With r2SCAN+SOC, we obtain for cubic VPb in P2₁3 a heat of formation of 0.50 eV/atom. With TPSS, we obtain for rhombohedral PbCd₄Te₅ in R3m (remark: doubtful: it includes the strain energy of another functional's geometry) a heat of formation of -0.35 eV/atom. Calculations on tetragonal MnAu₁₄Sn in P4/mmm with MACE-MPA-0 (machine-learned potential) yield a heat of formation of -0.02 eV/atom. Calculations on HfCuCd in P-62m with SevenNet-0 (machine-learned potential) (remark: doubtful: it relaxed to a cell whose proportions differ from the given one's by over 8%) yield a heat of formation of -0.07 eV/atom. With PBEsol, we obtain for rhombohedral BaScGa₂O₆ in R3̄ a heat of formation of -2.35 eV/atom. With LDA, we obtain for tetragonal K₂TaSBr₅ in I4mm (remark: doubtful: it includes the strain energy of another functional's geometry) a heat of formation of -1.51 eV/atom. Calculations on trigonal SrMg₂Te₃ in P3̄m1 with PET-OMat-S (machine-learned potential) yield a heat of formation of -1.09 eV/atom. Calculations on tetragonal Hf₂Ti₂MoIr₃ in I4̄m2 with LAK (remark: doubtful: it includes the strain energy of another functional's geometry) yield a heat of formation of -0.90 eV/atom. Calculations on hexagonal ZrCo₇ in P6̄m2 with MACE-MPA-0 (machine-learned potential) yield a heat of formation of 0.01 eV/atom. Calculations on orthorhombic TaMoRuCo₅ in Pmm2 with PBEsol yield a heat of formation of -0.15 eV/atom. With HSE06, we obtain for orthorhombic RhAgCu₂ in Pmm2 (remark: doubtful: it includes the strain energy of another functional's geometry) a heat of formation of 0.12 eV/atom. Calculations on Ca3FeRuO8 in R3m with PBEsol yield a heat of formation of -1.90 eV/atom. With HSE06, we obtain for LaPd2SbAs in P4/nmm a heat of formation of -1.14 eV/atom. With LDA, we obtain for orthorhombic Sn₃O₄ in Pbam (remark: doubtful: it includes the strain energy of another functional's geometry) a heat of formation of -1.65 eV/atom. Calculations on C15 ZrCo₂ in Fd3̄m with LDA (remark: doubtful: it includes the strain energy of another functional's geometry) yield a heat of formation of -0.42 eV/atom. When it is measured, the formation enthalpy is -107 kJ/mol (298 K, direct synthesis calorimetry). With LDA, we obtain for trigonal TlSnGaF₆ in P3 a heat of formation of -2.57 eV/atom. With PBEsol, we obtain for Ba4Cu4TeSSe4 in P-1 a heat of formation of -1.12 eV/atom. Calculations on rhombohedral ordered WS₁.₅Se₀.₅ in R3m (ordered R3m structure with 5% unlike-atom pairs) with r2SCAN+D3(BJ)-ATM yield a heat of formation of -0.89 eV/atom. With HSE06, we obtain for orthorhombic Li₂CuTaSe₂S₂ in Fmm2 a heat of formation of -0.99 eV/atom. With PBEsol, we obtain for orthorhombic Ru₃Ir in Immm a heat of formation of 0.50 eV/atom. Calculations on MgSc3O in Cmmm with PBEsol yield a heat of formation of -1.29 eV/atom. With AM05, we obtain for trigonal ordered Hf₀.₅Ti₂.₅C₂ in P3m1 (remark: doubtful: it includes the strain energy of another functional's geometry) a heat of formation of -0.71 eV/atom. Calculations on HgCdSTe in R3m with r2SCAN yield a heat of formation of -0.39 eV/atom. Calculations on tetragonal Ti₂IrPtNi₂Zn₂ in P4̄m2 with PET-OMat-S (machine-learned potential) yield a heat of formation of -0.57 eV/atom. With LDA, we obtain for rhombohedral Pb₂SeBr₂ in R3̄m (remark: doubtful: it includes the strain energy of another functional's geometry) a heat of formation of -1.04 eV/atom. With PBEsol, we obtain for La6Zn4CdSi in Cmmm a heat of formation of -0.34 eV/atom. With r2SCAN, we obtain for NbCo4Ag5 in P4/mmm (remark: doubtful: it includes the strain energy of another functional's geometry) a heat of formation of 0.42 eV/atom. With rev-vdW-DF2, we obtain for rhombohedral PtWS₄ in R3̄m a heat of formation of -0.51 eV/atom. With r2SCAN, we obtain for tetragonal VCrIr₆ in P4/mmm a heat of formation of -0.38 eV/atom. Calculations on rhombohedral ordered Cs₁.₅K₁.₅Sb in R3̄m with SG4 yield a heat of formation of -0.18 eV/atom. Calculations on rhombohedral MoAgCl₆ in R3̄ with AM05 (remark: doubtful: it includes the strain energy of another functional's geometry) yield a heat of formation of -0.89 eV/atom. Calculations on monoclinic TiTaNiAl₅ in P2 with LAK (remark: doubtful: it includes the strain energy of another functional's geometry) yield a heat of formation of -0.32 eV/atom.